| crystal | symmetry | system | functional | remark | result | experiment |
|---|---|---|---|---|---|---|
| Nb2Mn3Pt | R-3m | Ag substituting for Pt, 1 in 4 | HSE | doubtful: the cell isn't fully relaxed | density of states within about 0.4 eV of the Fermi energy 0.555 states/eV per atom | - |
| AlB2-type magnesium diboride (10-11) surface | - | film thickness 10.6 Å | HSE | - | calculated energy gap 0.0 eV | bulk MgB2 (P6/mmm): band gap = 0 eV (a metal, no gap) |
| In8PAs3Sb4 | No. 6 | neutral As-on-In antisite (AsIn) (site 8 of 8), pure-element reservoirs, 32-atom supercell | GGA-PBEsol | - | E_form 1.4 eV | - |
| LaAu3Al3 | Pmmn | - | GGA-PBEsol | - | density of states within about 0.4 eV of the Fermi energy 0.413 states/eV per atom; Hill shear modulus 36.13 GPa; isotropic Young's modulus in the Voigt–Reuss–Hill (VRH) scheme 97.68 GPa; ν (Hill average) 0.352; longitudinal sound speed in the polycrystalline material 3.958 km s⁻¹; isotropic aggregate VS 1.892 km s⁻¹ | - |
| NbSe (niobium monoselenide) | No. 187 | - | HSE | - | density of states within about 0.4 eV of the Fermi energy 0.508 states/eV per atom | - |
| SrAuCuGe2 (strontium gold copper germanide) | No. 119 | substitutional Al impurity at the Ge site (AlGe), substituted fraction x = 1/10 | r2SCAN+SOC | doubtful: it includes the strain energy of another functional's geometry | energy of substitution -0.1 eV | - |
| WFe4Zn intermetallic | No. 216 | substitutional Au impurity at the Fe site (AuFe), substituted fraction x = 1/16 | HSE | doubtful: it includes the strain energy of another functional's geometry | energy of substitution 0.2 eV | - |
| Y5Co2Pt | Fmmm | Zn substituting for Co, 1 in 8 | optB88-vdW | doubtful: it includes the strain energy of another functional's geometry | energy of substitution 0.3 eV | - |
| Zn2Ga2Al3 | C2/m | - | r²SCAN | - | volume per atom 16 Å³ per atom | - |
| CsKNa2Se2 (cesium potassium sodium selenide) | No. 11 | - | r²SCAN | - | E_form -1.3 eV/atom | - |
| Na2H4NiSe2O10 | No. 2 | substitutional Te impurity at the Se site (TeSe), substituted fraction x = 1/4 | HSE | - | lattice parameter a 5.574 Å; length of lattice vector b 6.031 Å; c lattice constant 7.318 Å; mean distance between the dopant and its 4 nearest neighbours 1.812 Å; relative change in volume per atom 2.280 % | - |
| Sn4GeSi3 | No. 1 | neutral Sn vacancy (VSn) (next to 2 Si and 2 Sn), cell size N_atoms = 32 | r²SCAN | - | density of states within about 0.4 eV of the Fermi energy 0.173 states/eV per atom | - |